Calculated properties

Formula & Symmetry & Method & Volume per atom [Å3/atom] & experiment \\
\hline
RbNaPtAs$_2$ & Cmme & r2SCAN & 33.2 & - \\
LaLu$_3$TeSe$_5$ & P1 & optB86b-vdW & 28.9 & - \\
Zr$_3$I$_5$Cl & P2$_1$/m & r²SCAN+rVV10 & 30.9 & - \\
Hf$_7$O$_8$N$_4$ & P1 & r²SCAN+rVV10 & 11.8 & - \\
molybdenum(II) chloride & C2/m & r²SCAN+U+rVV10 & 25.6 & MoCl2 (Cmce): volume 24.79 Å³/atom (diffraction) \\
Cs2ThTeO6 & Fm-3m & r2SCAN & 16.1 & - \\
K2OsO4 & I4/mmm & r2SCAN & 14.3 & - \\
Fe3SbO6 & P1 & r²SCAN+U & 11.1 & - \\